Simulation summary

| crystal | space group | system | method | remark | result | experimental value |
|---|---|---|---|---|---|---|
| perovskite magnesium metagermanate (001) surface | Pnma | 5.0 Å film | DFT-LDA | - | CBM depth below vacuum 4.25 eV | - |
| ZrHf$_{3}$O$_{8}$ (100) surface | Cmmm | 10.3 Å film | DFT (PBEsol) | - | CBM depth below vacuum 4.40 eV | - |
| In$_{2}$AlP$_{2}$As (11-20) surface | P3m1 | 8.2 Å film | DFT (PBEsol) | - | average distance from each atom to its closest neighbor 2.455 Å; slab thickness d between the centres of the outermost atoms 7.055 Å; minimum nearest-neighbour distance 2.354 Å | - |
| CoNiCu$_{2}$Al$_{6}$ | P3m1 | $\mathrm{Va_{Al}}^{0}$ (next to 6 Al, 3 Co and 3 Cu), 30-atom cell | DFT (PBEsol) | - | average DOS within approximately ±0.4 eV of the Fermi level 0.317 states/eV per atom | - |
| InGa$_{4}$As$_{5}$ | Cm | $\mathrm{Sn_{Ga}}$ (site 3 of 4), 1 in 12 | RPBE | - | calculated HOMO-LUMO gap 0.000 eV | - |
| CoPd (11-20) surface | R-3m | 6.7 Å film | DFT-LDA | - | average DOS within approximately ±0.2 eV of the Fermi level 1.430 states/eV per atom; spin polarization near the Fermi level -69.95 %; largest on-site spin moment 2.000 μB | - |
| Cd$_{2}$SiGeAs$_{4}$ | I-4 | - | DFT (r2SCAN) | - | transverse sound velocity v$_{t}$ of the polycrystalline aggregate 2.497 km s⁻¹; Debye characteristic temperature from elastic data 284.8 K | - |
| TiTaSi$_{4}$ | F222 | - | DFT (PBEsol) | - | average DOS within approximately ±0.4 eV of the Fermi level 0.283 states/eV per atom | - |
| Sn2SiGe3 | P3m1 | neutral Ge-on-Si antisite, 24-atom cell | DFT (PBEsol) | - | average outward relaxation of the first-neighbor shell around the defect 0.040 Å; maximum host-atom displacement 0.044 Å | - |
| BGaAlP$_{3}$ (010) surface | Imm2 | 3.6 Å film | DFT (PBEsol) | - | calculated band gap 1.22 eV | - |
| Li2RuSb2 | Cmcm | (010) surface, 7.0 Å film | DFT-LDA | - | E$_{vac}$ − E$_{F}$ 3.96 eV | - |
| Rb$_{2}$SnO$_{2}$ (100) surface | P2$_{1}$2$_{1}$2$_{1}$ | 5.9 Å film | DFT (PBE) | - | ionisation energy 2.88 eV | - |
| 6H-zinc monosulfide | - | - | DFT (PBE) | - | a-axis lattice constant 3.845 Å; lattice parameter c 18.86 Å | a = 3.82, c = 18.72 Å (6H) |
| B2 ScCu | Pm-3m | - | DFT (PBE) | - | average DOS within approximately ±0.4 eV of the Fermi level 0.831 states/eV per atom | - |
| InSbSe$_{3}$ | R3m | free-standing 2D crystal, 1 layer | MS2 | doubtful | CBM depth below vacuum 4.52 eV | - |
| α-hafnium metal (10-10) surface | - | 21.9 Å film | rev-vdW-DF2 | - | E$_{vac}$ − E$_{F}$ 4.14 eV | Hf (P63/mmc): work function = 3.9 eV (commercially pure, 0.2-3% Zr) |
| GeSi$_{2}$N$_{4}$ | Cc | $\mathrm{Va_{Ge}}^{0}$, 28-atom cell | LAK | - | total spin magnetic moment of the cell 4 μB; largest on-site spin moment 0.564 μB | - |
| GaAl$_{2}$ (001) surface | Immm | 17.4 Å film | DFT (r2SCAN) | doubtful: it includes the strain energy of another functional's geometry | surface energy γ 1.05 J m-2 | - |
| TiNbS4 | Cmmm | Cl substituting for S (next to 2 Nb and 1 Ti), 1 in 16 | DFT (r2SCAN) | - | substitution energy -0.94 eV | - |
| GaAl$_{5}$N$_{6}$ | Cm | $\mathrm{Ga_{Al}}^{0}$ (site 3 of 5), 36-atom cell | hybrid DFT (HSE06) | - | calculated largest energy gap near the Fermi level 4.777 eV; calculated HOMO-LUMO gap 4.777 eV | - |
| Sc$_{2}$InGaO$_{6}$ | R3 | $\mathrm{Sc_{i}}^{0}$, 40-atom cell, from the pure elements | MACE-MPA-0 (machine-learned potential) | - | energy of formation -0.67 eV | - |
| Mg$_{5}$ZnS$_{6}$ | Cmmm | $\mathrm{Va_{Mg}}^{0}$ (site 2 of 3), 24-atom cell, from the pure elements | DFT-LDA | doubtful: it includes the strain energy of another functional's geometry | energy of formation 5.48 eV | - |
| MgSn$_{3}$Se$_{4}$ | Pm-3m | - | WC | - | volume per atom 25.8 Å³/atom | - |
| cuprite (red copper oxide) | - | (111) slab, 5.0 Å film | DFT (PBE) | - | calculated band gap 0.79 eV | bulk Cu2O (cuprite, Pn-3m): band gap = 2.17 eV |
| MgCd$_{2}$Cl$_{6}$ | P-31m | - | SevenNet-0+D3(BJ) (machine-learned potential) | - | formation enthalpy -1.51 eV/atom | - |
| VPt$_{3}$Se$_{8}$ | P-3m1 | free-standing 2D crystal, 1 layer | PBE+D3(BJ) | - | average distance from each atom to its closest neighbor 2.514 Å; vertical height h between the lowest and highest atoms 2.818 Å; a-axis lattice constant 7.267 Å | - |
| 1T-TiS2 | P-3m1 | Sc substituting for Ti, under +3% of biaxial strain in the (0001) plane, 11.1% Sc | GFN1-xTB (tight binding) | doubtful: it relaxed to a cell whose proportions differ from the given one's by over 8% | average DOS within approximately ±0.4 eV of the Fermi level 0.546 states/eV per atom | - |
| Bi$_{2}$AlFeO$_{6}$ | R3 | $\mathrm{Sc_{Fe}}$, 1 in 4 | DFT (PBEsol) | not the ground state | total spin magnetic moment of the cell 15 μB; largest on-site spin moment 3.944 μB | - |
| TiNbC$_{2}$ | R-3m | - | DFT (PBE) | - | formation enthalpy -0.79 eV/atom | - |
| AgCuGeSe3 | Cm | (010) surface, 4.1 Å film | DFT (PBE) | - | CBM depth below vacuum 4.06 eV | - |
| cadmium(II) selenide | Cmc2$_{1}$ | $\mathrm{As_{Se}}$, under -0.8% of biaxial strain in the (11-20) plane, 6.25% As | DFT (PBEsol) | - | a-axis lattice constant 4.328 Å; unit-cell parameter b 7.402 Å; lattice parameter c 6.975 Å; mean dopant-site bond length (CN = 4) 2.566 Å; ΔV/V (per-atom volumes) -0.142 % | - |
| MgZn4S4Se | R3m | - | PET-MAD-S 1.6 (machine-learned potential) | - | volume per atom 20.8 Å³/atom | - |